Task: estimate the r2SCAN+DMFT at 600 K with no U on the anions, paramagnetic, at long wavelengths result for triclinic Ni5(SeO3)4Br2 (P-1, No. 2).
Answer: DMFT refractive index n in the long-wavelength limit 1.98

Task: estimate the r2SCAN+DMFT at 600 K with no U on the anions, paramagnetic, at long wavelengths result for orthorhombic Ca2VO3 (Immm, No. 71) (double counting: following, bands: r2scan, kelvin: 600, wavelength: 633).
Answer: DMFT refractive index n in the long-wavelength limit 2.01

Q: What does r2SCAN+DMFT at 600 K with no U on the anions, paramagnetic, at long wavelengths give for triclinic ScV2O6 (P-1, No. 2) (double counting: following, bands: r2scan, kelvin: 600, wavelength: 633)?
A: The DMFT refractive index n in the long-wavelength limit is 2.915.

Task: estimate the PBEsol+DMFT at 600 K with no U on the anions, paramagnetic, at long wavelengths result for mikasaite (Fe2(SO4)3).
Answer: DMFT refractive index n in the long-wavelength limit 1.66
Experiment gives Fe2(SO4)3 (R-3) a refractive index of 1.775 (powder, at 589 nm).